DFT results

compound & symmetry & case & experiment & method & volume per atom [Å3/atom] \\
\hline
Mn$_2$Ti Laves phase & - & (0001) plane strained biaxially by -1.5% & unstrained Mn2Ti (P63/mmc): volume = 13.38 Å³/atom (diffraction) & DFT-LDA & 11.6 \\
TaP & Fm-3m & - & - & WC & 15.9 \\
ordered CdS$_{0.5}$Se$_{0.5}$ & Cc & - & - & SevenNet-0 (machine-learned potential) & 28.1 \\
NbVO$_4$ & Cmmm & -3% uniaxial deformation along [100] & - & DFT (PBEsol) & 10.6 \\
Zn$_3$Li & P6$_3$/mmc & - & - & DFT (PBE) & 14.4 \\
Ba$_3$B$_2$As$_4$ & P2$_1$2$_1$2$_1$ & (010) plane strained biaxially by +1% & - & DFT (PBEsol) & 30.5 \\
ordered Mg$_{0.5}$Zn$_{0.5}$Se$_{0.5}$Te$_{0.5}$ & Pmm2 & (001) plane strained biaxially by +1% & - & DFT (PBEsol) & 27.4 \\
PdCo2Ni & Pmm2 & - & - & PET-OMat-S (machine-learned potential) & 12.1 \\
AlSc$_5$N$_6$ & C2/m & +2.25% uniaxial deformation along [100] & - & DFT (PBEsol) & 10.9 \\
EuBa$_2$Si$_6$ & P-3m1 & - & - & DFT (PBEsol) & 23.0 \\
ordered Hf$_{0.75}$Ti$_{0.25}$O$_2$ & P2/m & - & - & SCAN & 11.8 \\
Ga$_5$Cu$_3$Gd$_2$ & Ibam & - & - & PBE+U & 17.9 \\